First-principles data

1. K$_2$O$_6$SnTe in No. 146: EV93 calculated maximum bandgap in the neighbourhood of the Fermi energy 3.168 eV, calculated E$_{LUMO}$ − E$_{HOMO}$ 3.168 eV
2. AlB$_2$N$_3$ in No. 186, Zn$_\text{Al}$ center, doped with 12.5% zinc: PBEsol (remark: doubtful) calculated maximum bandgap in the neighbourhood of the Fermi energy 3.164 eV
3. In2Ga5PAs6 in Cm: HSE06 calculated maximum bandgap in the neighbourhood of the Fermi energy 0.747 eV, calculated E$_{LUMO}$ − E$_{HOMO}$ 0.747 eV
4. Ba$_2$TiSnO$_6$ (barium titanium tin oxide) in No. 225: HSE06 calculated maximum bandgap in the neighbourhood of the Fermi energy 4.484 eV, calculated E$_{LUMO}$ − E$_{HOMO}$ 4.484 eV
5. CSi, sheet: SCAN calculated maximum bandgap in the neighbourhood of the Fermi energy 2.833 eV, calculated E$_{LUMO}$ − E$_{HOMO}$ 2.833 eV
6. beta-N$_4$Si$_3$, Nb$_\text{Si}$ center, doped with 8.33% niobium: PBEsol calculated maximum bandgap in the neighbourhood of the Fermi energy 2.237 eV, calculated E$_{LUMO}$ − E$_{HOMO}$ 0.052 eV; vs experiment: undoped N4Si3 (amorphous): band gap 5.0 eV (approximate value)
7. ordered Mg$_{0.5}$Zn$_{0.5}$O in No. 186: HSE06 calculated maximum bandgap in the neighbourhood of the Fermi energy 3.444 eV, calculated E$_{LUMO}$ − E$_{HOMO}$ 3.444 eV; vs experiment: Mg0.5Zn0.5O (alloy): band gap 4.5 eV (film)
8. Cd$_3$MgS$_3$Se in No. 156: TASK calculated maximum bandgap in the neighbourhood of the Fermi energy 2.612 eV, calculated E$_{LUMO}$ − E$_{HOMO}$ 2.612 eV
9. Ba$_6$Ni$_5$O$_{15}$ (barium nickel oxide) in No. 155, Ag$_\text{Ni}$ center (site 2 of 3), 1 out of 5: AM05 calculated maximum bandgap in the neighbourhood of the Fermi energy 0.352 eV, calculated E$_{LUMO}$ − E$_{HOMO}$ 0.000 eV
10. AsCaSe$_3$ in No. 1, Cl$_\text{Se}$ center (site 4 of 6), 1 out of 18: PBEsol (remark: doubtful: the cell, or its vacuum, may be too small for this result) calculated maximum bandgap in the neighbourhood of the Fermi energy 0.531 eV
11. ScIn6GaN8 in Pm: r²SCAN calculated maximum bandgap in the neighbourhood of the Fermi energy 0.662 eV, calculated E$_{LUMO}$ − E$_{HOMO}$ 0.662 eV
12. rock-salt CaO in Fm-3m, Br substituting for O, 1 in 16: DD-PBE0 calculated maximum bandgap in the neighbourhood of the Fermi energy 5.516 eV, calculated E$_{LUMO}$ − E$_{HOMO}$ 0.000 eV; vs experiment: undoped CaO (Fm-3m): band gap 7.0 eV